DFT results

[r²SCAN0] VLaO4 [P21/c]: calculated band gap Eg = 6.4 eV; vs experiment: optical gap 3.4 eV (roughly, from a Tauc plot that assumes an indirect gap, at room temperature, by diffuse reflectance, on a polycrystal)
[r²SCAN+D4] Mo3Sb7 [Im-3m]: mean atomic volume = 22 A^3/atom
[revPBE] 211 MAX phase AlTa2C: bulk modulus B0 = 190 GPa; vs experiment: bulk modulus 251 GPa (MAX phase)
[revPBE+D3] antifluorite K2O [Fm-3m]: unit-cell edge length a = 6.398 Å; vs experiment: a = 6.436 Å (anti-fluorite, 298 K)